DFT results

1. CsCdBr3 [No. 194], shear strain of +3.6% between the [11-20] and [1-100] directions: PBEsol (remark: without LO-TO splitting) highest phonon wavenumber at q = 0 (without LO–TO splitting) 183 cm^-1
2. Y3InN4 [No. 139]: r²SCAN (remark: without LO-TO splitting) highest phonon wavenumber at q = 0 (without LO–TO splitting) 476 cm^-1
3. RbPb2O6I [No. 225]: MACE-MPA-0 (machine-learned potential) (remark: without LO-TO splitting) highest phonon wavenumber at q = 0 (without LO–TO splitting) 720 cm^-1
4. LuAgS2 [I41/amd], +1.6% biaxial strain in the (100) plane, other dimensions held: PBEsol (remark: without LO-TO splitting) highest phonon wavenumber at q = 0 (without LO–TO splitting) 296 cm^-1
5. Li2O [Pn-3m]: r²SCAN (remark: without LO-TO splitting) highest phonon wavenumber at q = 0 (without LO–TO splitting) 751 cm^-1; vs measured: Li2O (antifluorite, Fm-3m): highest zone-centre phonon = 520 cm⁻¹ (powder, Raman spectroscopy)
6. ThSb2 [P4/nmm], +1.5% biaxial strain in the (110) plane, other dimensions held: r²SCAN (remark: without LO-TO splitting) highest phonon wavenumber at q = 0 (without LO–TO splitting) 136 cm^-1
7. GaAs [No. 186], cell parameters taken from InAs: r2SCAN+D3(BJ)-ATM (remark: without LO-TO splitting) highest phonon wavenumber at q = 0 (without LO–TO splitting) 202 cm^-1; vs measured: unstrained GaAs (F-43m): highest zone-centre phonon = 268.2 cm⁻¹ (far-infrared ellipsometry)
8. Zr3CN [No. 161]: LDA (remark: without LO-TO splitting) highest phonon wavenumber at q = 0 (without LO–TO splitting) 590 cm^-1